Simulation summary

Q: What does rev-vdW-DF2 give for PtMoSe2Te2 in Pm?
A: The density of states within about 0.2 eV of the Fermi level is 0.681 states/eV per atom.

Q: What does DFT-PBEsol give for GaV3Ta3Ge in R3, no. 146 (+1.5% biaxial strain in the (10-10) plane, other dimensions held)?
A: The density of states within about 0.2 eV of the Fermi level is 1.540 states/eV per atom, the energy relative to the unstrained cell is 7.930 meV/atom and the mean in-plane stress, positive in tension is 5.614 GPa.

Task: estimate the DFT-PBEsol result for SnAuLi2 in F-43m, no. 216 (at 1.5 GPa).
Answer: density of states within about 0.2 eV of the Fermi level 0.245 states/eV per atom, mean Fermi velocity 10.74 10⁵ m/s, Drude plasma energy (mean over directions) 6.824 eV and resistivity times mean free path, ρλ (mean over directions) 11.71 10⁻¹⁶ Ω m²

Task: estimate the DFT (LDA) result for Sn4Pt in Ccce, no. 68 (+1.5% biaxial strain in the (001) plane, other dimensions held).
Answer: density of states within about 0.2 eV of the Fermi level 0.337 states/eV per atom, energy relative to the unstrained cell 5.273 meV/atom and mean in-plane stress, positive in tension 2.436 GPa

Task: estimate the DFT-r2SCAN result for Al3Pt2 in P-3m1, no. 164.
Answer: density of states within about 0.2 eV of the Fermi level 0.164 states/eV per atom and melting point 1812 K
Experiment gives it a melting point of 1800 K (thermal analysis).

Q: What does LAK give for WMo6 in Fmmm (-3% biaxial strain in the (010) plane)?
A: The density of states within about 0.2 eV of the Fermi level is 0.509 states/eV per atom, the energy relative to the unstrained cell is 45.88 meV/atom and the mean in-plane stress, positive in tension is -15.73 GPa.

Q: What does DFT (LDA) give for PtNiSi2 in Pmc21 (+3.6% uniaxial strain along [010])?
A: The density of states within about 0.2 eV of the Fermi level is 0.297 states/eV per atom.

Task: estimate the DFT-PBE result for Cs in P63/mmc, no. 194.
Answer: density of states within about 0.2 eV of the Fermi level 1.251 states/eV per atom and mean Fermi velocity 5.292 10⁵ m/s